crystal	space group	system	experiment	method	remark	result
B2 TiAu	Pm$\bar{3}$m, No. 221	pressure: 5 GPa	TiAu (Pm-3m) at ambient pressure: a = 3.254 Å (diffraction)	r²SCAN	-	a 3.225 Å; ρ$_{calc}$ 12.12 g/cm³; average distance from each atom to its closest neighbor 2.793 Å; shortest bond length from Ti to its first coordination sphere 2.793 Å; distance from titanium to the furthest atom in its first coordination sphere 2.793 Å; (V − V$_0$)/V$_0$ -3.106 %
Zr$_4$RuSi$_4$	C2/m, No. 12	-	-	r²SCAN	-	shortest bond length from Ru to its first coordination sphere 2.388 Å; distance from ruthenium to the furthest atom in its first coordination sphere 2.388 Å
SnO2	Pbca	-	SnO2 (P42/mnm): volume 11.92 Å³/atom (diffraction)	r²SCAN	-	cell volume per atom 12.7 Å^3/atom
Cs2KVCl6	Fm-3m	-	-	MS2	-	net magnetization 0.20 Bohr magnetons per atom
AgAuSrO$_2$	C2/c, No. 15	-	-	r²SCAN	-	harmonic mean of the directional hole effective masses 0.549 m_e
ZnMoN$_2$	P$\bar{3}$m1, No. 164	-	-	GGA-PBEsol	-	mean density of states in a window of roughly ±0.4 eV centred on E$_F$ 0.340 states/eV per atom; energy relative to the ordered P63/mmc structure 299.0 meV per atom
SrAu$_2$GeS$_4$	I222, No. 23	-	-	GGA-PBEsol	doubtful	computed band gap 0.64 eV
ordered Sn$_{0.25}$Ge$_{0.75}$	R3m, No. 160	-	-	r²SCAN	-	cell volume per atom 25.8 Å^3/atom